Simulation summary

| formula | symmetry | method | remark | result | experiment |
|---|---|---|---|---|---|
| Ge: germanium with 1 F and 1 Ge added, in charge state +1, structure 7a786d | - | PBEsol | - | total energy change from the initial state -0.34 eV | - |
| NbC/AlN (9 ML)/GaN at −2.4% strain with In in channel monolayer 3 | - | DFT (PBEsol) | planes in order from the GaN | sheet carrier density 12.1 10¹²/cm²; φ_b,mean 2.14 eV; smallest buckling of any nitride plane 0.60 angstrom; depth of the 2DEG 5.80 angstrom; sub-band splitting 1.16 eV | - |
| Na3B7O12 | I-43d, #220 | DFT (r2SCAN) | - | heat of formation -2.54 eV/atom | - |
| Li2SiTe3 | Cmc2_1, #36 | r2SCAN+rVV10 | - | cell volume per atom 29.4 Å^3/atom | - |
| ZrOF | P2_1/c, #14 | hybrid DFT (HSE06) | - | calculated bandgap energy 0.69 eV | - |
| ThRu2B2 | Fddd, #70 | DFT (r2SCAN) | - | heat of formation -0.64 eV/atom | - |
| Ca2YF7 | C2, #5 | r2SCAN+rVV10 | - | crystallographic density D_x 4.15 g cm⁻³; ΔE vs. competing phases 34 meV atom⁻¹; cohesive energy E_c 5.86 eV/atom | - |
| RbLiO | P4/nmm, #129 | optB86b-vdW | - | cell volume per atom 15.3 Å^3/atom | RbLiO (Pnma): volume 17.11 Å³/atom (diffraction) |